CsAgTe2 (C2/m) by r2SCAN → K_0 16 GPa
Ti3SnN2 (P63/mmc) by PBEsol → K_0 182 GPa
Ga4SnSb2Te (I-42m), interstitial oxygen by the study of a defect (r2SCAN+rVV10, against HSE06's band edges) → formation energy of the defect with the Fermi level at mid-gap, under growth conditions that favour it 1.86 eV, interstitial E_f at E_F = E_g/2 (elemental chemical potential) -1.73 eV
ordered Ga1.5Al0.5O3 (R-3) by r2SCAN+rVV10 → calculated density 5.76 g/cm3, energy relative to competing phases 48 meV per atom, atomisation energy per atom 5.37 eV per atom
6H-SiC (P63mc) by HSE06 → calculated minimum direct band gap 4.12 eV [measured: SiC (cubic, F-43m): smallest direct gap 6.0 eV (300 K)]
hexagonal antiperovskite NaBa3N by r2SCAN → calculated density 3.39 g/cm3, energy relative to competing phases -25 meV per atom, atomisation energy per atom 2.79 eV per atom, total density of states (TDOS) at E_F 0.60 per eV per atom
Mg2CdTeSe2 (Cmc21) by HSEsol → calculated E_g 2.74 eV
diaspore (AlO(OH)) (Pnma) by r2SCAN → cell volume per atom 7.4 Å³/atom [measured: volume 7.38 Å³/atom (diffraction)]
Gd2Tl3Sn3 (Pmmm) by r2SCAN → cell volume per atom 26.6 Å³/atom
TaGe (P213) by r2SCAN → cell volume per atom 16.7 Å³/atom
ZnGa2GeN4(110) surface (I-42m), against: GaN by r2SCAN+rVV10 → semilocal ionisation potential IP = E_vac − E_V 6.18 eV, electron affinity at the semilocal level 4.09 eV
NaCl-type ZrB by r2SCAN → K_0 163 GPa
perovskite GdScO3 by r2SCAN → K_0 177 GPa
MoCoP2 (P63/mmc) by r2SCAN → cell volume per atom 13.1 Å³/atom
ZrNi2Rh (Cmcm) by r2SCAN → E_form -0.54 eV per atom
CaIn2F8 (C2/m) by r2SCAN+rVV10 → net magnetization 0.00 μ_B/atom
ordered SrIn0.5Al1.5 (Cm) by r2SCAN → cell volume per atom 26.2 Å³/atom
K2TeO4 (P21/c) by r2SCAN → cell volume per atom 19.5 Å³/atom [measured: K2TeO4 (Pnma): volume 18.52 Å³/atom (diffraction)]
Eu2H3I (P-3m1) by r2SCAN+rVV10 → modulus of rigidity 27 GPa, Young's modulus E 67 GPa
ordered Hg0.5Cd0.25Zn0.25S (I-42m), element: Cd by r2SCAN → mean screening shift of the Cd 3d5/2 core level 1.02 eV
Fe3Ni13 (P-6m2) by r2SCAN → largest atomic magnetic moment 3.15 μB, magnetization 1.25 T, magnitude of the spin polarisation P at the Fermi energy 63 %, energy advantage of parallel spin alignment over the best alternative arrangement 43 meV per magnetic atom
Cs6OBr4(12-32) surface (R-3c) by r2SCAN+rVV10 → surface energy σ 0.24 J/m^2
ScRuIn (P-62m) by r2SCAN → calculated density 7.75 g/cm3, energy relative to competing phases 112 meV per atom, atomisation energy per atom 4.64 eV per atom, total density of states (TDOS) at E_F 0.79 per eV per atom
PuMnAl2 (Cmcm) by r2SCAN → cell volume per atom 17.9 Å³/atom